We ran GFN1-xTB (tight binding) on Pt8Ag (I4/mmm) and found that its volume is 17.2 Å³ per atom.
When Ti2Sn3S10 (P-3m1) is calculated with HSE06+D3(BJ), the me* is 0.80 m_e.
When Al3Zn2Sn (P4/mmm) is calculated with hybrid DFT (HSE06), the volume is 18.2 Å³ per atom.
We ran r2SCAN0 on ZrAs2O6F2 (P-3m1) (at 6 GPa) and found that its theoretical electronic band gap is 6.84 eV.
We ran hybrid DFT (HSE06) on CeIr (P6_3/mmc) and found that its theoretical electronic band gap is 0.00 eV.
When KHCl2 (I4/mcm) is calculated with DFT (r2SCAN), the ⟨ε∞⟩ is 2.458, the polarization-averaged long-wavelength refractive index is 1.568 and the birefringence (ne − no) is -0.128.
When CaAu2Se2 (P-3m1) is calculated with HSEsol (remark: doubtful: the k-points may have missed a band edge, or a crossing of bands), the theoretical minimum direct band gap is 0.201 eV.
When YOs2P2 (I4/mmm) is calculated with PET-OMat-S (machine-learned potential), the E_form is -0.77 eV per atom.
We ran DFT (r2SCAN) on VCrPt4 (Pmmm) ([010] axis strained uniaxially by +3%) (remark: doubtful) and found that its longest center-to-vertex distance in the Pt coordination polyhedron is 2.799 Å and its average lateral strain is -1.087 %.
We ran SevenNet-0 (machine-learned potential) on NbRe4 (I4/mmm) (remark: without LO-TO splitting) and found that its ω_max(Γ) is 169 1/cm.
When Ga2Al3P2As3 (R3m) is calculated with PET-MAD-S 1.6 (machine-learned potential), the volume is 21.9 Å³ per atom.
We ran DFT (PBEsol) on Ba2MgTe2Cl2 (I4/mmm) and found that its wavenumber of the lowest-lying optical phonon at the Brillouin zone centre (negative if imaginary) is -47.68 1/cm, its ⟨ε∞⟩ is 4.818, its polarization-averaged long-wavelength refractive index is 2.195 and its birefringence (ne − no) is -0.254.
We ran HISS on L12 TiPd3 ((111)-plane biaxial strain: -0.75%) and found that its volume is 14.5 Å³ per atom. As measured, unstrained TiPd3 (Pm-3m) has a volume of 13.94 Å³/atom (diffraction).
When Ag3Au3H4F2 (Cm) is calculated with vdW-DF2, the E_form is -0.34 eV per atom.
We ran hybrid DFT (HSE06) on In3AlAs3Sb (Pmm2) and found that its wavenumber of the lowest-lying optical phonon at the Brillouin zone centre (negative if imaginary) is 45.03 1/cm.
When Mg2SeBr2 (P-3m1) is calculated with HSE06+D3(BJ), the theoretical electronic band gap is 3.97 eV.